First-principles data

PBEsol run on Ga2PSb (space group P3m1), (11-20) surface, 4.1 Å film finished: ionization potential (IP) = 5.36 eV
PBEsol run on tetragonal Pt₅InP (space group P4/mmm), substitutional Ag on the In site, substitution level 1/4 finished: lattice parameter a = 3.927 Å, lattice parameter c = 7.018 Å, average distance from the impurity site to the 12 nearest atoms = 2.833 Å, relative change in mean atomic volume = -0.493 %
PBE run on orthorhombic Pb₂ZrTiO₆ (space group Amm2) finished: calculated largest eigenvalue gap in the neighborhood of the Fermi level = 2.153 eV, calculated HOMO-LUMO gap = 2.153 eV
PBE run on trigonal Nb₂CN (space group P3̄m1), neutral vacancy on the N sublattice, 36-atom supercell at +2% (0001) epitaxial strain finished: DOS within ~0.4 eV of E_F = 0.427 states/eV per atom
LDA run on wurtzite AlAs (space group P6₃mc), neutral vacancy on the As sublattice, supercell size: 36 atoms (remark: doubtful) finished: M_tot per cell = 0.248 μB, largest local spin magnetic moment μ_spin = 0.013 μB
r2SCAN run on ZrSeS2, sheet finished: calculated largest eigenvalue gap in the neighborhood of the Fermi level = 1.288 eV, calculated HOMO-LUMO gap = 1.288 eV
HSE06@PBE run on GaAlP2 (space group R3m), (11-20) surface, 7.8 Å film finished: ionization potential (IP) = 6.01 eV
PBEsol run on monoclinic TaNb₃As₂P₂ (space group Cm), substitutional S on the P site (next to 6 Nb), 16.7% S doping finished: DOS within ~0.4 eV of E_F = 0.255 states/eV per atom
PBEsol run on (100) orthorhombic SnSi₂CGe₂ surface (space group Imm2), 3.6 Å thick layer finished: ionization potential (IP) = 4.77 eV
PBEsol run on Si4CGe3 (space group Amm2), neutral H interstitial, 32-atom cell finished: DOS within ~0.4 eV of E_F = 0.139 states/eV per atom
WC run on hexagonal Be₃LaYAs₄ (space group P6̄m2) finished: ΔE_f = -0.48 eV/atom
HSE06 run on trigonal SnSi₅C₆ (space group P3m1), substitutional P on the Si site (site 5 of 5), substitution level 1/15 finished: calculated largest eigenvalue gap in the neighborhood of the Fermi level = 1.082 eV, calculated HOMO-LUMO gap = 0.000 eV
PBE0 run on cubic Ti₄PdPt₃Sn₄ (space group P4̄3m) finished: calculated band-gap energy = 1.77 eV
PET-OMAD-S (machine-learned potential) run on orthorhombic ordered PdGe₀.₅Si₀.₅ (space group Pmn2₁) finished: lowest ω_opt(Γ) (< 0 if imaginary) = 94.60 cm^-1
LDA run on (110) Heusler MnCo₂Sb surface (space group Fm3̄m), 4.2 Å thick layer finished: magnetization M = 1.43 μB/atom
SCAN run on (110) chalcopyrite AgGaS₂ surface (space group I4̄2d), 6.1 Å thick layer finished: conduction band minimum below the vacuum level = 3.87 eV
PBE run on rhombohedral GdInN₂ (space group R3̄m) finished: lattice parameter a = 3.483 Å, lattice parameter c = 16.26 Å
MACE-MPA-0 (machine-learned potential) run on (001) orthorhombic ordered Zr₀.₂Ti₀.₈N surface (space group Immm), 7.6 Å thick layer finished: E_surf = 2.43 J/m^2
PBE run on SnSiO4 (space group P-421m), (100) surface, 6.8 Å film finished: ionization potential (IP) = 7.65 eV
PBEsol run on epsilon-Au₃In, substitutional Cd on the In site, 25% Cd doping finished: DOS within ~0.4 eV of E_F = 0.308 states/eV per atom
MS2 run on Au (space group Fm-3m), (111) surface, 7.1 Å film finished: calculated band-gap energy = 0.00 eV [expt.: bulk Au (Fm-3m): band gap = 0 eV (a metal, no gap)]
PBEsol run on cubic antiperovskite Ca₃NBi finished: ν_VRH = 0.166, longitudinal wave speed c_L in a polycrystal = 5.041 km s⁻¹, S-wave velocity of the polycrystalline material = 3.189 km s⁻¹, Debye characteristic temperature from elastic data = 368.1 K
r2SCAN run on LiC (space group Immm), (100) surface, 5.4 Å film finished: conduction band minimum below the vacuum level = 2.40 eV
LAK run on trigonal Sn₃Ge₄Si₅ (space group P3m1), neutral Ge antisite on the Sn site (site 3 of 3), relative to the pure elements, supercell of 36 atoms finished: ΔE_f = -0.36 eV